DFT results

Compound, Symmetry, Theory, Result, experimental value
Ba₃Zr₂O₇, I4/mmm, r2SCAN, Pugh's ductility index (B/G) 1.85; longitudinal wave speed c_L 6.08 km/s; transverse acoustic velocity 3.41 km/s; mean sound velocity v_m 3.79 km/s; T_D 447 K; minimum lattice thermal conductivity 1.1 W/(m·K), -
Li₈Ti₄O₁₁, P1, r2SCAN+U shifted to the HSE06 gap, computed onset energy in excess of the band gap E_g 0.14 eV; direct-transition absorption onset at α = 10 × 10⁴ cm⁻¹ 1.72 eV; α_direct at λ = 589 nm 18 per μm; theoretical maximum power conversion efficiency of a 0.5 μm thick solar cell from direct absorption 26.2 %, -
CuTaS2, P63/mmc, r2SCAN, mean atomic volume 18 Å³ per atom, -
Na₄Al₃Ge₃O₁₂Br sodalite, -, r2SCAN, principal EFG component V_zz at the Na site 0.182 ×10²¹ V/m²; electric field gradient asymmetry η at the sodium nucleus 0.00; abs(C_Q) for Na 0.458 MHz; highest-frequency Na NQR line 0.229 MHz; principal EFG component V_zz at the Al site -0.043 ×10²¹ V/m²; electric field gradient asymmetry η at the aluminum nucleus 0.00, -
Ca₃Pd₄P₄, Immm, r2SCAN, formation energy -1.0 eV per atom, -
V₂MoTe₆, C2/m, r2SCAN+rVV10, formation energy -0.3 eV per atom, -
ThBe₁₃, Fm-3c, r2SCAN, computed band gap in the presence of spin-orbit coupling 0.00 eV, "band gap 0 eV (a metal, no gap)"
Ti2Pd2Sn, Cmcm, r2SCAN, magnetization 0.29 T; spin polarisation at the Fermi level 23 %, -
Sc₃HgO, Pm-3m, r2SCAN, Re ε_r at 633 nm wavelength 5.0; imaginary part of the dielectric constant at a wavelength of 633 nm 33, -
AmZrO₃, Pnma, r2SCAN, highest spin moment in any atom-centred sphere 6.09 μ_B; min E(other magnetic orders) − min E(altermagnetic orders) -15 meV per magnetic atom, -
BaSrMnTe₃, Pnma, r2SCAN+rVV10 shifted to the HSE06 gap, refractive index along the a axis at 589 nm 2.78; index of refraction for b-polarized light (589 nm) 2.83; refractive index for 589 nm light polarised parallel to the c-axis 2.80, -
MgCu6Al6, Immm, r2SCAN, wavelength of the dip in reflectivity 610 nm; dip reflectivity R_dip 62 %, -